First-principles data

- phosphorus pentoxide (C2): r²SCAN+rVV10 formation energy -2.1 eV per atom; vs expt.: P4O10 (hexagonal, R3c): formation enthalpy = -2984 kJ/mol, or -2.2091 eV/atom (298.15 K, relative to white P)
- FeCrReO6 (P-421m): r²SCAN+rVV10 magnetic moment 0.0 μB per atom
- LaNiPt4 (Cmmm): r2SCAN volume 18 Å³ per atom
- Bi2PO4Cl3 (P21/m), (0 0 1) surface: r²SCAN+rVV10 ionization energy 8.6 eV
- NaLa2Cu3P3 (P63/mmc): r2SCAN magnetic moment 0.1 μB per atom
- Ni7CoH (F-43m), double counting: fixed, kelvin: 600: PBEsol+DMFT at 600 K with a fixed double counting magnetic ions' share of the states at the poorer edge of the gap by DMFT, taken as 0 if there is no gap or a wide band sets it 0.0 %, mean lasting moment of the Co atoms by DMFT 1.5 μB
- Y2(OH)2F4·3H2O (C2/m): DD-r²SCANH with spin-orbit coupling calculated band gap 10.3 eV
- Pb2K (P63/mmc): r2SCAN volume 35 Å³ per atom; vs expt.: volume = 34.44 Å³/atom (diffraction)